Within DSH, cubic Cs<sub>2</sub>TlGaCl<sub>6</sub> [Fm-3m] is found to have a calculated minimum direct band gap of 5.298 eV.

Within DD-r2SCANH, rhombohedral KB<sub>2</sub>NbO<sub>6</sub> [R-3] is found to have a calculated minimum direct band gap of 5.832 eV.

cubic NaLaRuH<sub>6</sub> [F-43m] (under +4.5% shear between [001] and [110]) was studied in HSE06, where its calculated minimum direct band gap equals 3.865 eV.

Within HSE06, orthorhombic Cu<sub>3</sub>TaS<sub>2</sub>Te<sub>2</sub> [Cmm2] is found to have a calculated minimum direct band gap of 2.474 eV.

Within LDA, triclinic Mg<sub>2</sub>Cd<sub>2</sub>SeS<sub>3</sub> [P1] is found to have a calculated minimum direct band gap of 1.438 eV.

Within LDA, hexagonal Ba<sub>4</sub>Nb<sub>2</sub>O<sub>9</sub> [P6<sub>3</sub>/m] is found to have a calculated minimum direct band gap of 3.579 eV.

monoclinic Co<sub>2</sub>SbAsS<sub>2</sub> [P2<sub>1</sub>] was studied in HSE06, where its calculated minimum direct band gap equals 1.777 eV.

Within DSH, orthorhombic KAuO<sub>2</sub> (potassium aurate(III)) [Cmcm] is found to have a calculated minimum direct band gap of 5.769 eV.

Within r2SCAN+rVV10, monoclinic Sr<sub>4</sub>ZnCdBi<sub>4</sub> [Cm] is found to have a calculated minimum direct band gap of 0.352 eV.

Within r²SCAN, GaAlN2 [Pmc21] (-3% biaxial strain in the (001) plane) is found to have a calculated minimum direct band gap of 3.681 eV.

tetragonal RbSrBi [P4/nmm] was studied in HLE17, where its calculated minimum direct band gap equals 1.366 eV.

Within PBE0, rhombohedral GeSb<sub>2</sub>Se<sub>4</sub> [R-3m] is found to have a calculated minimum direct band gap of 0.976 eV.

monoclinic Ag<sub>2</sub>HgSiS<sub>2</sub>Se<sub>2</sub> [C2] was studied in B3LYP+SOC, where its calculated minimum direct band gap equals 1.479 eV.

Within GGA-PBEsol, SnGeSi2O8 [P2/m] is found to have a calculated minimum direct band gap of 2.433 eV.

brownmillerite barium indium oxide (+2.4% [100] uniaxial strain) was studied in LDA, where its calculated minimum direct band gap equals 0.782 eV. As measured, Ba2In2O5 (Ima2) has an optical gap of 2.94 eV (at an unstated temperature, by diffuse reflectance spectroscopy, on a polycrystal).

cubic trihafnium tetranitride (-1.5% [110] uniaxial strain) was studied in GLLB-SC, where its calculated minimum direct band gap equals 2.227 eV. In experiments on unstrained Hf3N4 (I-43d), the band gap is 2.05 eV (soft X-ray absorption and emission spectroscopy).

Within DD-PBE0+SOC, rhombohedral Ga<sub>4</sub>AlBN<sub>6</sub> [R3] (pressurized to 6 GPa) is found to have a calculated minimum direct band gap of 4.563 eV.

Within HSE06, trigonal W<sub>3</sub>MoSe<sub>2</sub>Te<sub>6</sub> [P3m1] (uniaxial [1-100] strain of +2.4%, laterally clamped) is found to have a calculated minimum direct band gap of 0.456 eV.

Within HISS, trigonal Rb<sub>2</sub>YScS<sub>4</sub> [P-3m1] is found to have a calculated minimum direct band gap of 4.237 eV.

alpha-cristobalite silicon(IV) oxide ((001) biaxial strain, ε = -0.5%) was studied in evGW0@PBEsol, where its calculated minimum direct band gap equals 9.045 eV. In experiments on unstrained SiO2 (P42/mnm), the optical gap is 8.75 eV (single crystal, 290 K, optical absorption threshold).

monoclinic WMo<sub>2</sub>S<sub>2</sub>Se<sub>4</sub> [Cm] (+2.4% [010] uniaxial strain) was studied in TASK, where its calculated minimum direct band gap equals 1.433 eV.

Within HSE06, monoclinic ZnMoO<sub>4</sub> (zinc molybdenum oxide) [P2<sub>1</sub>/c] ((001) in-plane biaxial strain of -1.5%, no out-of-plane cell relaxation) is found to have a calculated minimum direct band gap of 5.796 eV. As measured, unstrained ZnMoO4 (P2/c) has a band gap of 3.17 eV (powder, diffuse reflectance).

Within GW (G0W0@r2SCAN), trigonal HfTiSn<sub>2</sub>C<sub>4</sub> [P3m1] ((11-20) biaxial strain, ε = -3%) is found to have a calculated minimum direct band gap of 1.791 eV.

normal spinel magnesium aluminium oxide ((111) biaxial strain, ε = -2.4%) was studied in SCAN0, where its calculated minimum direct band gap equals 8.668 eV.

Within DD-r2SCANH, tetragonal ordered Sr<sub>0.5</sub>Ba<sub>0.5</sub>O [I4<sub>1</sub>/amd] is found to have a calculated minimum direct band gap of 4.745 eV.

Within HSE06+D3(BJ), ZrSnPtS6 [P3m1] is found to have a calculated minimum direct band gap of 1.867 eV.

tetragonal Ga<sub>2</sub>Se<sub>2</sub>Te [I4<sub>1</sub>md] (-2% [001] uniaxial strain) was studied in HSE06, where its calculated minimum direct band gap equals 2.748 eV.

tetragonal AuGaTe<sub>2</sub> [I-42d] (+1.2% [110] uniaxial strain) was studied in HSE06, where its calculated minimum direct band gap equals 0.270 eV, its E<sub>strained</sub> − E<sub>unstrained</sub> equals 0.768 meV/atom and its uniaxial stress (tension positive) equals 0.671 GPa.

Within DD-r2SCANH, KHI2 [I4/mcm] is found to have a calculated minimum direct band gap of 6.066 eV.

rhombohedral KY<sub>2</sub>BiO<sub>6</sub> [R3] (pressurized to 8 GPa) was studied in HSEsol, where its calculated minimum direct band gap equals 3.383 eV.

triclinic WSCl<sub>4</sub> (tungsten sulfide tetrachloride) [P-1] (pressurized to 1.5 GPa) was studied in HSE06+D3(BJ), where its calculated minimum direct band gap equals 2.634 eV.

half-Heusler ZrIrSb was studied in HSE06, where its calculated minimum direct band gap equals 2.454 eV. In the lab, it shows a smallest direct gap of 1.9 eV (powder, diffuse reflectance).